Computed values

formula, space group, system, functional, remark, maximum local spin moment [μB], measured
Mg2ZnO3, #139, "N substitutional on O (NO) (next to 2 Mg and 4 Zn), 6.67% N doping, +0.75% biaxial strain in the (001) plane", GGA-PBE, -, 0.143, -
H2FeO2, P-3m1, -, vdW-DF, -, 3.659, "ordered moment 3.5 μB (for Fe, 10 K, neutron powder diffraction)"
Pb2FeNbO6, Pmm2, -, r²SCAN, not the ground state; doubtful: it relaxed to a cell whose proportions differ from the given one's by over 8%, 4.078, "PbFe0.5Nb0.5O3 (alloy, rhombohedral perovskite, R3): ordered moment 2.55 μB (polycrystal, for Fe, 4.2 K, neutron diffraction)"
NdN, Fm-3m, -, GGA-PBE, -, 2.828, "ordered moment 2.69 μB (for Nd, by neutron diffraction, on a powder)"
ZnSiO3, Imm2, "N substituting for O (site 4 of 4), 1 in 18", GGA-PBEsol, doubtful, 0.475, -
MnSeO3, Pnma, -, MS2, not the ground state, 4.541, "ordered moment 4.64 μB (perovskite, for Mn, 2.6 K, neutron powder diffraction)"
ScBi2FeO6, #146, -, LDA, not the ground state, 4.079, -
hafnium germanate, #65, "neutral Hf monovacancy (VHf), 48 atoms/cell", GGA-PBE, -, 0.436, -
Li2MnO2F, #9, "(010) facet, slab thickness = 13.1 Å", GGA-PBEsol, -, 2.985, -
Rb2MnS2, #72, -, GGA-PBE, -, 4.120, -
EuCd2As2, #164, "(0001) facet, slab thickness = 14.2 Å", GGA-PBEsol, -, 6.769, -
V2Cl2FBr3, -, 2D form, WC, -, 1.960, -
tetragonal tungsten(VI) oxide, #130, "N substitutional on O (NO) (next to 1 W), doped with 4.17% nitrogen", GGA-PBE, "doubtful: the cells may differ in a second way, such as a distortion that only some of them made, so their differences needn't come from the stated change", 0.456, -
Hf3Co3Ge2Si, #174, -, GGA-PBEsol, doubtful, 0.137, -
Fe3Au5, P2/m, -, LDA, -, 2.734, -
NiBr2, R-3m, "sheet, 1 layer", r²SCAN+rVV10, -, 1.538, -
VNbO4, #44, "(100) facet, slab thickness = 4.0 Å", GGA-PBE, -, 1.593, -
NaGe3P3, #26, "neutral P monovacancy (VP) (site 3 of 3), 28 atoms/cell", r²SCAN, "doubtful: the cell, or its vacuum, may be too small for this result", 0.086, -
Mg2SnZn3S3Se3, #157, "Sb substitutional on Se (SbSe), site fraction 1/9", HSE, -, 0.189, -
Ca3MnO4, #12, biaxially strained by +0.5% in the (010) plane ({110} in cubic notation), PBE+U, -, 4.586, -
Bi2FeAlO6, #146, "Pb substitutional on Bi (PbBi) (site 2 of 2), site fraction 1/6", GGA-PBE, -, 3.948, -
H4NiPdS2O10, #2, -, GGA-PBE, -, 1.646, -
B2 FeCo, Pm-3m, -, LDA, -, 2.889, "ordered moment 3 μB (B2, for Fe, ordered alloy, approximate value, polarised neutron diffraction)"
La3YO6, #156, "N substitutional on O (NO) (site 3 of 6), site fraction 1/18", LDA, doubtful, 0.494, -